Simulation summary

1T-titanium diselenide (P3̄m1), at a pressure of 0.5 GPa by r2SCAN+D3(BJ) → lattice constant a 3.528 Å, lattice constant c 5.971 Å, density 5.311 g/cm³, mean distance to the nearest neighbour 2.542 Å, mean distance from the Ti site to its 6 nearest neighbours 2.542 Å; vs observed: TiSe2 (P-3m1) at ambient pressure: a = 3.54 Å; TiSe2 (hexagonal, P-3m1) at ambient pressure: density 5.26 g/cm³
EuCo4P3 (P4/mmm), +1% biaxial strain in the (001) plane by DFT (PBEsol) → volume 13 Å³ per atom
V2MoSn (Ama2), -0.75% biaxial strain in the (010) plane by DFT (r2SCAN) → volume 15 Å³ per atom
CdPb₅Se₃Te₃ (P3m1), (112̄0) biaxial strain, ε = -1.5% by DFT (r2SCAN) → hole mass (harmonic mean over directions) 0.216 m_e, energy relative to the unstrained cell 3.233 meV/atom, mean in-plane stress, positive in tension -1.128 GPa
GeSiO4 (P-421m), -1.6% biaxial strain in the (100) plane by DFT (PBEsol) → lattice constant c 5.491 Å, density 5.372 g/cm³, mean distance to the nearest neighbour 1.780 Å, shortest distance from O to its first shell of neighbours 1.763 Å, longest distance from O to its first shell of neighbours 1.892 Å, strain normal to the (100) plane 1.683 %
Rb₂GeSb₂ (Ibam) by DFT (r2SCAN) → electron effective mass 1.43 electron masses
CuMn₄V₅ (P4/mmm) by DFT (PBEsol) → formation energy -0.2 eV per atom
Co₂Cr (Cmcm), (001) biaxial strain, ε = +1% by optB86b-vdW → density of states within about 0.2 eV of the Fermi level 1.160 states/eV per atom
MoSi₃C₄ (Pmm2), Pmm2 ordering by DFT (r2SCAN) → density of states within about 0.4 eV of the Fermi level 0.275 states/eV per atom
Si2CP4 (Aea2) by DFT (r2SCAN) → volume 21 Å³ per atom
niobium gallium carbide MAX phase by DFT (PBEsol) → volume 14 Å³ per atom
Pb5S2SeTe2 (I4mm), +2.4% biaxial strain in the (110) plane by HSEsol → calculated band gap 1.0 eV
LiYO₂ (P6₃/mmc) by MACE-MPA-0 (machine-learned potential) → volume 16 Å³ per atom; vs observed: LiYO2 (P21/c): volume 12.87 Å³/atom (diffraction)
ScTe2 (Immm), +0.5% uniaxial strain along [010] by SevenNet-l3i5 (machine-learned potential) → volume 28 Å³ per atom
Co2AgNi5 (P2) by DFT (r2SCAN) → calculated band gap 0.0 eV
InZnRbCl₆ (P312) by DFT (r2SCAN) → formation energy -1.6 eV per atom